Ni5GeSn (P4/mmm) / TM / electronic DOS in a window of about ±0.2 eV centered on the Fermi energy 0.530 states/eV per atom
CsNa2BN2 (I4/mmm, no. 139) / rev-vdW-DF2 (remark: without LO-TO splitting) / maximum zone-center phonon frequency (no LO-TO splitting) 1617 cm^-1
Cu5Ga (Cmmm, no. 65), -1% isotropic strain within the (001) plane / rVV10 / theoretical band-gap energy 0.0 eV
chalcopyrite zinc germanium arsenide (I-42d, no. 122), +2.4% isotropic strain within the (001) plane / TASK / theoretical smallest direct gap 0.811 eV; vs observed: unstrained ZnGeAs2 (chalcopyrite, I-42d): band gap = 1.15 eV (300 K)
SrSn4SeS4 (Imm2, no. 44) / HSE / theoretical band-gap energy 0.5 eV
SrNb2S6 (C2/m, no. 12) / SevenNet-0 (machine-learned potential) (remark: without LO-TO splitting) / maximum zone-center phonon frequency (no LO-TO splitting) 463 cm^-1
Sr2NaLaIr (P4/mmm, no. 123) / BLYP / electronic DOS in a window of about ±0.2 eV centered on the Fermi energy 0.588 states/eV per atom
Zr2RuSi2 (Immm) / HSE (remark: without LO-TO splitting) / maximum zone-center phonon frequency (no LO-TO splitting) 441 cm^-1
Y6CoO12 (R-3, no. 148) / GGA-PBEsol / volume per atom 13 A^3/atom
TiNi2Pb (Fm-3m, no. 225) / r²SCAN / softest optical mode frequency at q = 0 (negative if unstable) 111.1 cm^-1
CsCuC2 (P4/mmm, no. 123) / vdW-DF3-opt2 / CBM effective mass 0.44 m_0
AlAsSe3 (C2/m, no. 12) / rVV10 / CBM effective mass 0.27 m_0
GaAl3AsP2Sb (Amm2, no. 38) / HISS / empirical-model Hv 7.243 GPa / longitudinal sound velocity vl (polycrystalline) 6.217 km s⁻¹ / aggregate shear-wave velocity VS 3.591 km s⁻¹ / θD from elastic constants 418.3 K
WGe (P213, no. 198), uniaxially strained by -1.5% along [111] / GGA-PBEsol / softest optical mode frequency at q = 0 (negative if unstable) 90.34 cm^-1
rhombohedral sulfur, under an applied pressure of 0.5 GPa / SevenNet-l3i5+D3(BJ) (machine-learned potential) (remark: doubtful: it relaxed to a cell whose proportions differ from the given one's by over 8%) / softest optical mode frequency at q = 0 (negative if unstable) 62.49 cm^-1
Mg2AsP7 (P1, no. 1) / r²SCAN / E_form -0.4 eV per atom
CoO (cobalt(II) oxide) (P42/mmc, no. 131) / r²SCAN (remark: doubtful: it relaxed to a cell whose proportions differ from the given one's by over 8%) / volume per atom 10 A^3/atom; vs observed: CoO (Fm-3m): volume = 9.68 Å³/atom (diffraction)
Zr4ZnInN2 (P-6m2, no. 187) / GGA-PBEsol / C33 223.7 GPa / C44 91.86 GPa / Voigt-Reuss-Hill Poisson ratio ν_VRH 0.250 / longitudinal sound velocity vl (polycrystalline) 5.923 km s⁻¹ / aggregate shear-wave velocity VS 3.420 km s⁻¹ / θD from elastic constants 444.3 K
K3RbAu2P2 (Pm, no. 6) / SevenNet-l3i5 (machine-learned potential) / Hill-averaged shear modulus GH 7.50 GPa / VRH-averaged elastic modulus E 19.81 GPa / maximum zone-centre phonon frequency ω_max of the modelled cell 300.7 cm^-1 / Voigt-Reuss-Hill Poisson ratio ν_VRH 0.321 / longitudinal sound velocity vl (polycrystalline) 2.504 km s⁻¹ / aggregate shear-wave velocity VS 1.285 km s⁻¹
NaSr2CsCl6 (R3), on the lattice of NaSr2TlCl6 / GGA-PBEsol / static εr 7
AgNCO (P21/m) / r2SCAN+D3(BJ) (remark: without LO-TO splitting) / maximum zone-center phonon frequency (no LO-TO splitting) 2245 cm^-1; vs observed: highest zone-centre phonon = 2152 cm⁻¹ (powder, FT-IR absorption)
Zr2N2O (I4/mmm, no. 139) / r2SCAN+D3(BJ)-ATM / static εr 14
Ti2Se3 (R-3c, no. 167) / GFN1-xTB (tight binding) (remark: without LO-TO splitting) / maximum zone-center phonon frequency (no LO-TO splitting) 260 cm^-1
BaSnS3 (R-3c, no. 167) / DFT-LDA / volume per atom 24 A^3/atom
RuAsTe (P21/c, no. 14) / r²SCAN / softest optical mode frequency at q = 0 (negative if unstable) 100.8 cm^-1 / κl,avg (300 K) 21.89 W m⁻¹ K⁻¹ / average lattice thermal conductivity of the isotopically pure crystal at 300 K 23.88 W m⁻¹ K⁻¹
La2In3GaAl4 (Amm2, no. 38) / MACE-MPA-0 (machine-learned potential) / aggregate shear-wave velocity VS 2.007 km s⁻¹ / θD from elastic constants 233.0 K
LaRu2Si2B (P4/mmm, no. 123) / HSE / theoretical band-gap energy 0.0 eV
CsKIn2Pb2 (P4mm, no. 99) / SCAN+rVV10 / volume per atom 37 A^3/atom
La3YSc2Se3S3 (Cm, no. 8) / BEEF-vdW / E_form -1.9 eV per atom
Co3Si (P63/mmc, no. 194), uniaxially strained by +1.2% along [0001] / HISS / volume per atom 10 A^3/atom
In2Al5P4As3 (R3m, no. 160) / MACE-MPA-0 (machine-learned potential) / softest optical mode frequency at q = 0 (negative if unstable) 32.53 cm^-1
rock salt titanium carbide / optB88-vdW / electronic DOS in a window of about ±0.2 eV centered on the Fermi energy 0.147 states/eV per atom